DFT results

- SbNbP₂Br₂ (P-6m2): DFT (LDA) atomic volume 20.9 Å^3/atom
- BiScO₃ (P3m1): DFT-r2SCAN atomic volume 13.3 Å^3/atom [expt.: BiScO3 (C2): volume 13.73 Å³/atom (diffraction)]
- CeAu₄Si₂ (Cmmm), +1.5% biaxial strain in the (100) plane: DFT-PBE atomic volume 19.4 Å^3/atom
- MgVAsO₆ (Cm), at 1.5 GPa: DFT-r2SCAN atomic volume 10.8 Å^3/atom
- ZnSnPAs (Pmm2), +1% uniaxial strain along [010]: PET-OMat-S (machine-learned potential) atomic volume 24.9 Å^3/atom
- MgZnO₂ (Cm): SevenNet-0 (machine-learned potential) atomic volume 12.3 Å^3/atom
- SiGe5P8 (Pm): PET-MAD-S 1.6 (machine-learned potential) atomic volume 22.9 Å^3/atom
- KTaO₃ (Amm2): DFT-PBE atomic volume 13.1 Å^3/atom [expt.: KTaO3 (Pm-3m): volume 12.69 Å³/atom (298 K, diffraction)]
- Ag₅CuSn₂ (Pmm2): PET-OMat-S (machine-learned potential) atomic volume 18.7 Å^3/atom
- Au₂CdSiSe₄ (I-4): DFT-PBEsol atomic volume 24.8 Å^3/atom
- InNbO₄ (Cmmm), -1% biaxial strain in the (001) plane: DFT (LDA) atomic volume 12.0 Å^3/atom [expt.: unstrained InNbO4 (P2/c): volume 11.96 Å³/atom (diffraction)]
- Ga₂Al₃As₄Sb (R3m), +1.2% biaxial strain in the (10-10) plane: PET-OMat-S (machine-learned potential) atomic volume 25.4 Å^3/atom
- Ta₆Mo (C2/m): DFT-r2SCAN atomic volume 17.7 Å^3/atom
- Ti₂W₃ (C2/m): MACE-MPA-0 (machine-learned potential) atomic volume 16.1 Å^3/atom
- Cu₂In₂S₃Se (C2), -0.5% biaxial strain in the (001) plane: SevenNet-l3i5 (machine-learned potential) atomic volume 22.5 Å^3/atom
- NaIn (Pmmn): PW91 atomic volume 28.0 Å^3/atom [expt.: NaIn (Fd-3m): volume 24.63 Å³/atom (diffraction)]
- Cu₂Se (Pn-3m): revPBE atomic volume 25.9 Å^3/atom [expt.: Cu2Se (F-43m): volume 16.60 Å³/atom (diffraction)]
- RbNaLi2O2 (Pmn21), +1.2% uniaxial strain along [001]: PET-MAD-S 1.6 (machine-learned potential) atomic volume 15.7 Å^3/atom
- ZnIn₂SnO₆ (P-6m2), at 3 GPa: DFT-PBEsol atomic volume 12.5 Å^3/atom
- δ-MgB₂H₈: MACE-MPA-0 (machine-learned potential) atomic volume 9.0 Å^3/atom
- Ge₅Si₃ (P3m1), +1.5% biaxial strain in the (0001) plane: GFN1-xTB (tight binding) atomic volume 23.9 Å^3/atom
- Si₂CGe (R3m), +0.5% biaxial strain in the (0001) plane: DFT-PBE atomic volume 15.5 Å^3/atom
- Cs₂TiF₆ (P-3m1), -2.4% uniaxial strain along [1-100]: DFT-r2SCAN atomic volume 18.2 Å^3/atom [expt.: unstrained Cs2TiF6 (P-3m1): volume 18.59 Å³/atom (295 K, diffraction)]
- Ag₂FBr (Amm2), at 8 GPa: SevenNet-0 (machine-learned potential) (remark: doubtful: it relaxed to a cell whose proportions differ from the given one's by over 8%) atomic volume 16.9 Å^3/atom